{"compound": "MnFeNi", "space_group": "P3m1", "method": "DFT (PBEsol)", "c33 [GPa]": 552.2, "c44 [GPa]": 116.5, "Poisson's ratio (Hill)": 0.281}
{"compound": "CsCl-type CoSi", "system": "substitutional Ir on the Co site (IrCo), 1 out of 16", "method": "rSCAN", "remark": "doubtful: it includes the strain energy of another functional's geometry", "substitution energy E_sub [eV]": 0.39}
{"compound": "Sn3Ge5", "space_group": "Pm", "system": "Sb substituting for Sn (site 6 of 6), 8.33% Sb", "method": "DFT (PBEsol)", "D(E) averaged from about 0.4 eV below to about 0.4 eV above EF [states/eV per atom]": 0.171}
{"compound": "ScHfZr₂N (scandium hafnium zirconium nitride)", "space_group": "Cmc2₁, orthorhombic", "method": "DFT (PBE)", "formation enthalpy [eV atom⁻¹]": -0.80}
{"compound": "Co₃Si (cobalt silicide)", "space_group": "P6₃/mmc, hexagonal", "method": "DFT (PBEsol)", "D(E) averaged from about 0.2 eV below to about 0.2 eV above EF [states/eV per atom]": 1.421, "spin polarization near the Fermi level [%]": -60.16, "largest single-site spin moment (m_max) [μB]": 1.017}
{"compound": "Ba₄HfZrPb₂O₁₂", "space_group": "I4/mmm, tetragonal", "method": "DFT (PBEsol)", "remark": "doubtful", "mh* (harmonic average over directions) [m0]": 0.839}
{"compound": "ordered SnS₁.₅Se₀.₅", "space_group": "Pm, monoclinic", "system": "two-dimensional (2D) nanosheet, 1-layer", "method": "rev-vdW-DF2", "remark": "doubtful", "VBM depth below vacuum [eV]": 6.76}
{"compound": "CoAgCu3", "space_group": "Imm2", "method": "DFT (PBEsol)", "total magnetic moment per atom [μB/atom]": 0.31}
{"compound": "In₃PAs₂", "space_group": "P3m1, trigonal", "system": "(11-20) surface plane, d_slab = 8.6 Å", "method": "HSE06 hybrid DFT", "calculated bandgap energy [eV]": 1.56, "lab value": "bulk In3PAs2 (alloy, F-43m): band gap 0.7 eV (0 K, transmission edge and photoluminescence)"}
{"compound": "orthorhombic tridymite (SiO₂)", "space_group": "C222₁, orthorhombic", "method": "DFT (PBEsol)", "a-axis lattice constant [Å]": 5.001, "b [Å]": 8.877, "c lattice constant [Å]": 8.316, "lab value": "a = 5.034, b = 8.755, c = 8.212 Å (diffraction, on the paper's own axes)"}
{"compound": "zinc-blende GaP", "space_group": "F-43m", "system": "(110) surface, 9.6 Å film", "method": "PBE+D4", "remark": "doubtful: it includes the strain energy of another functional's geometry", "surface energy [J/m2]": 1.08, "lab value": "surface energy 1.9 J/m² (zinc-blende, (110) face)"}
{"compound": "cubic BAs", "space_group": "F-43m, cubic", "method": "DFT (PBEsol)", "incompressibility [GPa]": 141, "lab value": "bulk modulus 148 GPa (zinc blende)"}